1. MAX-phase Nb2GeC: DFT (r2SCAN) volume 14.4 Å^3/atom
2. ordered Mg0.5Cd0.5S (R3m, no. 160), +0.5% uniaxial strain along [0001]: WC volume 24.0 Å^3/atom
3. alpha-As2Te3, +2% biaxial strain in the (001) plane: PET-MAD-S 1.6+D3(BJ) (machine-learned potential) volume 29.9 Å^3/atom; vs expt.: unstrained As2Te3 (C2/m): volume 28.35 Å³/atom (300 K, diffraction)
4. MgO (P42/mnm), -0.5% uniaxial strain along [110]: BLYP+D3 volume 12.9 Å^3/atom; vs expt.: unstrained MgO (Fm-3m): volume 9.31 Å³/atom (296 K, diffraction)
5. Ga4In2PSb5 (P3m1, no. 156): BEEF-vdW volume 31.2 Å^3/atom
6. ScAuAg (I4mm, no. 107), +1% uniaxial strain along [110]: HSE12s volume 18.7 Å^3/atom
7. ZnAl4Sb4S (R3m): DFT (PBEsol) volume 27.3 Å^3/atom
8. NiPt (R-3m, no. 166): EAM (force field) volume 12.7 Å^3/atom
9. RbI (F-43m): PET-OMAD-S (machine-learned potential) volume 68.1 Å^3/atom; vs expt.: RbI (Fm-3m): volume 49.47 Å³/atom (diffraction)
10. Ni3Sb (Pm-3m, no. 221): hybrid DFT (HSE06) volume 12.5 Å^3/atom; vs expt.: Ni3Sb (Pmmn): volume 13.02 Å³/atom (diffraction)
11. CaGeP2O8 (C2/m, no. 12): MACE-MPA-0 (machine-learned potential) volume 12.2 Å^3/atom; vs expt.: CaGeP2O8 (C2/c): volume 11.48 Å³/atom (293 K, diffraction)
12. Ag3AuSe2 (R-3m, no. 166): hybrid DFT (HSE06) volume 30.1 Å^3/atom; vs expt.: Ag3AuSe2 (I4132): volume 20.52 Å³/atom (diffraction)
13. GaAlNAs (P3m1, no. 156), at 6 GPa: r²SCAN+D3(BJ)-ATM volume 15.5 Å^3/atom
14. ordered Sn0.25Si0.375Ge0.375 (Cm, no. 8): DFT (PBEsol) volume 24.2 Å^3/atom
15. HfPt2Au (I4/mmm, no. 139), -0.5% biaxial strain in the (001) plane: PET-MAD-S 1.6 (machine-learned potential) volume 16.6 Å^3/atom
16. RhSc2AlS6 (R-3): PET-OMat-S (machine-learned potential) volume 19.1 Å^3/atom